Formula  Space group  Case  experiment  Theory  Remark  Average volume per atom [A^3/atom]
BaAl$_2$O$_4$ (barium aluminate)  C2  -  BaAl2O4 (P6322): volume 14.82 Å³/atom (diffraction)  DFT (LDA)  doubtful  14.3
SnHfSi2O7  C2  -  -  DFT-r2SCAN  -  12.7
ordered Si$_{1.5}$Ge$_{0.5}$C$_3$  Cm  +0.75% (100) biaxial strain  -  DFT-PBEsol  -  10.1
K$_2$HSBr  P2$_1$/m  -  -  DFT-PBEsol  -  27.5
Mg$_2$Cd$_3$ZnO$_6$  C2  -  -  mBEEF  -  17.2
PbTa$_2$O$_6$ (lead metatantalate)  P4/mmm  +1.5% uniaxial deformation along [001]  -  r2SCAN+rVV10  -  13.9
Sr$_2$Al$_3$Ga$_5$S$_{14}$  P1  -  -  DFT-PBEsol  -  24.0
rhombohedral BaTiO3  R3m  +3% biaxial strain in the (10-10) plane  unstrained BaTiO3 (R3m): volume 12.84 Å³/atom (diffraction)  vdW-DF-C09  -  13.3
Sc8Se7S5  C2  -  -  MACE-MPA-0 (machine-learned potential)  -  23.2
NiSnGe  F$\bar{4}$3m  -  -  optPBE-vdW  -  18.7
wurtzite indium nitride  P6$_3$mc  -  volume 15.39 Å³/atom (diffraction)  MS2  -  15.7
W  Pm-3n  -0.5% uniaxial strain along [110]  unstrained W (Pm-3n): volume 16.42 Å³/atom (diffraction)  MACE-MPA-0 (machine-learned potential)  -  16.2
TbCo₂Si₂  I4/mmm  -  volume 14.82 Å³/atom (diffraction)  PET-OMat-S (machine-learned potential)  -  14.7
V$_2$Ru  P4/mmm  -  -  DFT-PBEsol  -  13.0
MgAg$_2$GeSSe$_3$  Cm  -  -  BLYP  -  27.3
CCl$_2$F$_2$ (CFC-12)  Fdd2  -  -  DFT (LDA)  doubtful: it relaxed to a cell whose proportions differ from the given one's by over 8%  15.4